DFT results

1. HgZn3Te4 (Pmn21): r2SCAN ΔEf -0.47 eV per atom
2. Fe2Pt3Al (Cmmm): r2SCAN ΔEf -0.57 eV per atom
3. beta-dimagnesium silicate, N_{O}: the study of a defect (r2SCAN, against HSE06's band edges) formation energy of the defect with the Fermi level at mid-gap, under growth conditions that favour it 2.60 eV
4. antiperovskite Mn3ZnN (Pm-3m): r2SCAN volume 12.3 Å3/atom; vs experiment: volume 11.88 Å³/atom (diffraction)